{"compound": "Ti3AlC2 MAX phase", "method": "RPBE", "average volume per atom [A^3/atom]": 13.0}
{"compound": "LaCuOSe", "space_group": "P4/nmm", "method": "SCAN", "average volume per atom [A^3/atom]": 18.0, "measured": "volume = 18.19 Å³/atom (diffraction)"}
{"compound": "Be4Si2O7(OH)2", "space_group": "Cmc21", "method": "RPBE", "bulk modulus B_0 [GPa]": 79, "measured": "bulk modulus = 70 GPa (bertrandite, single crystal, isothermal, static compression)"}
{"compound": "MoF5", "space_group": "C2/m", "method": "HSEsol", "remark": "it relaxed far from the starting structure", "calculated energy band gap [eV]": 2.45}
{"compound": "zinc-blende HgSe", "space_group": "F-43m", "method": "OFR2", "average volume per atom [A^3/atom]": 28.9, "measured": "volume = 28.07 Å³/atom (diffraction)"}
{"compound": "orthorhombic I", "space_group": "Cmce", "method": "r2SCAN+D3", "optical dielectric constant": 10.2}
{"compound": "hcp Ho", "space_group": "P63/mmc", "method": "HSE06", "a-axis length [Å]": 3.599, "cell length c [Å]": 5.773, "measured": "a = 3.58, c = 5.62 Å (hexagonal)"}
{"compound": "PbFeO(BO3)", "space_group": "Pnma", "method": "B3LYP", "G (polycrystalline average) [GPa]": 33.3, "E_iso [GPa]": 84.2, "aggregate Poisson's ratio": 0.265, "C11 [GPa]": 49.9, "C12 [GPa]": 36.6, "C13 [GPa]": 53.8}
{"compound": "Li2In2GeS6", "space_group": "Cc", "method": "optB86b-vdW", "average volume per atom [A^3/atom]": 22.5, "measured": "volume = 22.29 Å³/atom (296 K, diffraction)"}
{"compound": "columbite-type NiNb2O6", "method": "vdW-DF2", "formation energy [eV/atom]": -2.59}
{"compound": "alpha-La2S3", "method": "vdW-DF2", "average volume per atom [A^3/atom]": 27.1, "measured": "volume = 25.78 Å³/atom (diffraction)"}
{"compound": "paramelaconite (Cu4O3)", "method": "HSE06+D3", "a-axis length [Å]": 5.751, "cell length c [Å]": 9.841, "measured": "a = 5.84, c = 9.93 Å (paramelaconite, tetragonal)"}
{"compound": "α-alane (AlH3)", "method": "LDA", "average volume per atom [A^3/atom]": 7.8, "measured": "AlH3 (Pnnm): volume = 9.52 Å³/atom (293 K, diffraction)"}
{"compound": "CsLaP4O12", "space_group": "P21", "method": "PBE", "average volume per atom [A^3/atom]": 17.0, "measured": "volume = 16.23 Å³/atom (293 K, diffraction)"}
{"compound": "Mn3Al2Si3O12", "space_group": "Ia-3d", "method": "rVV10", "a-axis length [Å]": 11.743, "measured": "a = 11.621 Å (garnet, 298 K, X-ray diffraction)"}
{"compound": "Ba2B6O9(OH)4", "space_group": "P21", "method": "BLYP", "average volume per atom [A^3/atom]": 10.7, "measured": "volume = 9.86 Å³/atom (296 K, diffraction)"}